DFT results

[PET-OMat-S (machine-learned potential)] NbVO5 (niobium vanadium oxide) [Cm], +1.6% biaxial strain in the (001) plane: ΔE vs. the undeformed cell = 6.725 meV atom⁻¹, avg. in-plane stress (+ = tension) = 4.833 GPa
[SevenNet-0 (machine-learned potential)] MgZnGa4N4F4 [F-43m]: cell volume per atom = 12 Å³/atom
[PBE] HfS2 (hafnium sulfide), 2D slab: ionization potential = 6.4 eV
[LDA] Na2O (sodium oxide) [Pn-3m]: computed band gap Eg = 0.7 eV
[r²SCAN+D3(BJ)] WSe3 [Pm-3m]: electronic DOS in a window of about ±0.2 eV centered on the Fermi energy = 0.692 states/eV per atom, ΔE relative to P-421m = 261.3 meV atom⁻¹
[CHGNet 0.3.0 (machine-learned potential)] Ce2BeAs2Te [P-6m2] (remark: doubtful: it relaxed to a cell whose proportions differ from the given one's by over 8%): cell volume per atom = 31 Å³/atom
[PBEsol] Bi2MnAlO6 (bismuth manganese aluminum oxide) [P4/mmm], at 8 GPa: cell volume per atom = 11 Å³/atom
[PBEsol] epsilon-TaN [P-62m] (remark: doubtful: it includes the strain energy of another functional's geometry): formation energy per atom = -1.6 eV atom⁻¹ [measured: TaN (phase not stated): formation enthalpy = -58.2 kcal/mol, or -1.26 eV/atom (298 K)]
[PET-OMAD-S (machine-learned potential)] intermetallic W4Mo2Ir3Ag3 [Pm]: bulk elastic modulus = 268 GPa
[LDA] ordered Hf0.5Zr0.5S2, 2D slab, +1% biaxial strain in its plane: ionization potential = 6.6 eV
[PBE] Cs2S (cesium sulfide) [P63/mmc]: cell volume per atom = 40 Å³/atom [measured: Cs2S (Pnma): volume = 39.93 Å³/atom (diffraction)]
[PBEsol] W4Nb3 [C2/m]: D_calc = 14.74 g/cc, average distance from each atom to its closest neighbor = 2.756 Å, a-axis length = 9.618 Å, length of lattice vector b = 4.511 Å, cell length c = 5.294 Å, angle β between the conventional lattice vectors a and c = 95.77 deg